When K0.30MoO3 (alloy, C2/m) is measured, the Debye temperature is 320 K (calorimetric, low-temperature specific heat). We ran PBEsol on potassium blue bronze (K₃Mo₁₀O₃₀) and found that its longitudinal wave velocity v_l is 4.55 km s⁻¹, its S-wave velocity V_S is 2.71 km s⁻¹ and its Debye characteristic temperature is 322 K.
In experiments on YAg (Pm-3m), the formation enthalpy is -53.6 kJ/mol, or -0.278 eV/atom. We ran PBE0 on CsCl-type YAg and found that its E_form is -0.31 eV/atom.
In experiments on AgCl (Fm-3m), the static permittivity is 12.3 (rock salt (B1), at 1 MHz). When rock-salt silver monochloride is calculated with r2SCAN, the low-frequency dielectric constant is 11.0.
In experiments on LaPO4 (P21/c), the bulk modulus is 125 GPa (single crystal, high-pressure single-crystal X-ray diffraction). When monoclinic lanthanum(III) phosphate is calculated with HSE06, Reuss's bound, as under hydrostatic pressure, the bulk modulus B is 108 GPa.
As measured, Cs3Sb2Br9 (P-3m1) has an optical gap of 2.3 eV (powder). When caesium antimony bromide (space group P3̄m1, no. 164) (r2SCAN+rVV10 optimized structure) is calculated with G0W0@PBE, the calculated direct gap E_g^dir is 3.05 eV.
Experiment gives PrAs (Fm-3m) a volume of 26.96 Å³/atom (diffraction). When NaCl-type praseodymium monoarsenide is calculated with SCAN, the cell volume per atom is 28.1 Å³ per atom.
We ran PBEsol on hexagonal CrH (space group P63/mmc) and found that its elastic stiffness constant C33 is 510 GPa, its elastic stiffness constant C44 is 208 GPa and its elastic stiffness constant C66 is 145 GPa.
We ran B3LYP on LuNiSi₃ (space group Cmmm, no. 65) and found that its lattice parameter a is 3.928 Å, its b lattice parameter is 20.872 Å and its lattice constant c is 3.952 Å.